DFT results

## Hf-Ti-Pt-In compound HfTiPt₉In (I4/mmm), at 8 GPa
r2SCAN meta-GGA results
cell volume per atom: 15.3 Å³ per atom

## Sc-Co-Zn compound Sc₃Co₂Zn (P4/mmm)
PET-OMat-S (machine-learned potential) results
remark: not the ground state
cell volume per atom: 16.4 Å³ per atom

## lead cadmium selenide Pb₃CdSe₄ (R3̄m)
r²SCAN+rVV10 results
cell volume per atom: 27.2 Å³ per atom

## iridium germanide Ir₈Ge (I4/mmm)
SevenNet-l3i5 (machine-learned potential) results
cell volume per atom: 14.6 Å³ per atom

## In₂B₂NAs₃ (Amm2)
GGA-PBEsol results
cell volume per atom: 17.5 Å³ per atom

## scandium aluminum carbide Sc₅Al₃C (P6₃/mcm)
PET-OMAD-S (machine-learned potential) results
cell volume per atom: 19.1 Å³ per atom

## Pb2ZrO2Se2 (I4/mmm), +3% uniaxial strain along [110]
SOGGA results
cell volume per atom: 20.0 Å³ per atom

## Ti3NbAl8 (Cm)
GGA-PBEsol results
cell volume per atom: 15.6 Å³ per atom

## sodium manganese tin oxide Na₂MnSnO₄ (P2/m), spins ferromagnetic
r2SCAN meta-GGA results
cell volume per atom: 11.8 Å³ per atom

## ScInC3N6 (Cm)
r2SCAN meta-GGA results
cell volume per atom: 11.6 Å³ per atom

## Au-Ni-In-Sn compound AuNi₂InSn₄ (P3̄m1), -0.5% biaxial strain in the (11-20) plane
HSE06 hybrid DFT results
cell volume per atom: 20.5 Å³ per atom

## Ga₂Al₄As₃Sb₃ (P3m1)
HSE06 hybrid DFT results
cell volume per atom: 26.1 Å³ per atom

## titanium nickel silicide TiNi₂Si₃ (R3m)
GGA-PBEsol results
cell volume per atom: 13.6 Å³ per atom

## ordered Mg₀.₂₅Cd₀.₇₅Se (C2/m)
r2SCAN meta-GGA results
cell volume per atom: 22.4 Å³ per atom

## SiMnSe₄ (C2/m)
r²SCAN+rVV10 results
cell volume per atom: 21.4 Å³ per atom

## chalcopyrite AgAlS₂, -1% biaxial strain in the (100) plane
BEEF-vdW results
cell volume per atom: 21.9 Å³ per atom
lab value: unstrained AgAlS2 (I-42d): volume = 20.80 Å³/atom (diffraction)

## tantalum oxide Ta₂O₅ (Pbam), -2% uniaxial strain along [100]
r2SCAN meta-GGA results
cell volume per atom: 17.2 Å³ per atom
lab value: unstrained Ta2O5 (Pmmm): volume = 12.73 Å³/atom (diffraction)

## Fe-Pt-Ni compound Fe₆Pt₅Ni (Immm), +1% biaxial strain in the (100) plane
EAM (force field) results
cell volume per atom: 12.5 Å³ per atom

## ordered Sc₀.₆In₀.₂Al₀.₂N (R3m), -1.5% biaxial strain in the (10-10) plane
PET-MAD-S 1.6 (machine-learned potential) results
cell volume per atom: 10.7 Å³ per atom

## Ba₃Mg₆Pt₃Ag₂Au (Fmm2), -3% biaxial strain in the (010) plane
PET-OMAD-S (machine-learned potential) results
cell volume per atom: 23.0 Å³ per atom

## ordered MgSe₀.₅S₀.₅ (Pmc2₁)
rSCAN results
cell volume per atom: 24.2 Å³ per atom

## K-Li-Bi compound K₂LiBi (Cmcm)
r2SCAN meta-GGA results
cell volume per atom: 37.3 Å³ per atom

## Cd7HgS7Se (R3m), -1% uniaxial strain along [0001]
GGA-PBEsol results
cell volume per atom: 25.2 Å³ per atom

## ordered Cd₀.₅Zn₀.₅Se₀.₂₅Te₀.₇₅ (P4̄m2)
r2SCAN meta-GGA results
cell volume per atom: 30.2 Å³ per atom

## Mg4SiGeO8 (F-43m)
r2SCAN meta-GGA results
cell volume per atom: 9.7 Å³ per atom

## HZn₂PSe₅ (P1̄)
SevenNet-0 (machine-learned potential) results
remark: doubtful: it relaxed to a cell whose proportions differ from the given one's by over 8%
cell volume per atom: 29.5 Å³ per atom

## MgZrHg (P4/nmm)
rSCAN results
cell volume per atom: 21.5 Å³ per atom

## Sc3Pt2Ag (P4/mmm)
r2SCAN meta-GGA results
cell volume per atom: 18.5 Å³ per atom

## ordered In₀.₇₅Ga₀.₂₅Te₀.₂₅Se₀.₇₅ (R3m), -2.4% uniaxial strain along [11-20]
PET-OMat-S+D3(BJ) (machine-learned potential) results
cell volume per atom: 29.1 Å³ per atom

## Li-Cu compound Li₇Cu (Fmmm)
r2SCAN meta-GGA results
cell volume per atom: 17.6 Å³ per atom

## Ca₂HFBr₂ (P4̄m2)
MS2 results
cell volume per atom: 20.5 Å³ per atom

## strontium calcium magnesium silicide SrCaMgSi₇ (P4̄m2)
r2SCAN meta-GGA results
cell volume per atom: 19.9 Å³ per atom